{"compound": "CuC5O2N2H3Br", "space_group": "Pmc21", "method": "r2SCAN+rVV10", "remark": "the magnetic order is undecided", "total magnetic moment per atom [μB per atom]": 0.07}
{"compound": "Sr3As2O8", "space_group": "R-3m", "method": "r2SCAN", "total magnetic moment per atom [μB per atom]": 0.00}
{"compound": "Ga3InS4", "space_group": "P3m1", "method": "r2SCAN+rVV10", "total magnetic moment per atom [μB per atom]": 0.00}
{"compound": "PtAs2", "space_group": "Pa-3", "method": "r2SCAN", "cell volume per atom [Å^3/atom]": 18.1, "experiment": "volume 17.70 Å³/atom (diffraction)"}
{"compound": "Fe2WO6", "space_group": "P42/mnm", "method": "HSE06, on the structure from r2SCAN+U, of the electrons alone, at long wavelengths", "n_max − n_min": 0.104, "index of refraction (n)": 2.460}
{"compound": "GaO", "space_group": "Imm2", "method": "Boltzmann equation in r2SCAN", "Wigner coherence term as a fraction of the total lattice thermal conductivity at room temperature (r2SCAN, Boltzmann transport) [%]": 0.20, "lattice thermal conductivity anisotropy ratio κ_max/κ_min at room temperature (BTE, r2SCAN)": 1.89, "lowest directional κ_L at room temperature (r2SCAN) [W/(m K)]": 22.8, "mean phonon Γ/ω at room temperature (r2SCAN BTE) [%]": 0.77, "average κ_L at room temperature (BTE, r2SCAN) [W/(m K)]": 32.72}
{"compound": "LaWN3", "space_group": "R3c", "method": "r2SCAN", "calculated band-gap energy [eV]": 1.47, "experiment": "band gap 1.2 eV (powder)"}
{"compound": "Si2C5", "space_group": "Pna21", "method": "r2SCAN", "electronic dielectric constant": 6.96, "lowest Γ-point optical vibrational wavenumber [cm-1]": 55, "highest zone-centre vibrational frequency including the LO shift [cm-1]": 1751, "average frequency of the IR-active modes [cm-1]": 161}
{"compound": "Mg2Sr2Li5O2F9", "space_group": "P4mm", "method": "r2SCAN", "Young modulus [GPa]": 130}
{"compound": "Ca4SbBr5", "space_group": "Cmmm", "system": "temperature: 300, bands: hse06, carriers: holes, doping: 19", "method": "phonons at Γ and the response to a field (r2SCAN+rVV10)", "ε_static as supplied to AMSET": 9.1, "effective energy of the polar optical phonons [meV]": 24}
{"compound": "Cu3MoO6", "space_group": "P1", "method": "r2SCAN+U", "bulk modulus B [GPa]": 84}
{"compound": "AuIr9Zr10Ge2Sb8", "space_group": "Cm", "method": "HSE06, on the structure from r2SCAN+rVV10", "ε_∞ (HSE06)": 14.15}
{"compound": "Pb4TiSn2TeO13", "space_group": "P21", "method": "r2SCANh", "calculated E_g (direct) [eV]": 2.46, "crystallographic density D_x [g/cm3]": 8.28, "energy relative to the most stable decomposition products [meV per atom]": -3}
{"compound": "cinnabar-type HgSe", "space_group": "P3121", "method": "r2SCAN", "shear modulus G [GPa]": 11, "Young modulus [GPa]": 26, "experiment": "HgSe (F-43m): shear modulus 14.8 GPa (isotropic average of measured elastic constants)"}
{"compound": "CdAg2GeTe4", "space_group": "I-4", "method": "r2SCAN", "calculated band-gap energy [eV]": 0.35}
{"compound": "WP", "space_group": "P-6m2", "method": "r2SCAN", "transport spin polarisation P_t (negative for minority spin) [%]": 0.00, "minimum plasma energy ħω_p over all directions [eV]": 5.60, "highest Drude plasma frequency along any direction [eV]": 6.72, "ρλ product [10⁻¹⁶ Ω m²]": 10.6, "resistivity–mean free path product along the most favorable axis [10⁻¹⁶ Ω m²]": 8.2, "ρλ along the worst axis [10⁻¹⁶ Ω m²]": 12.3}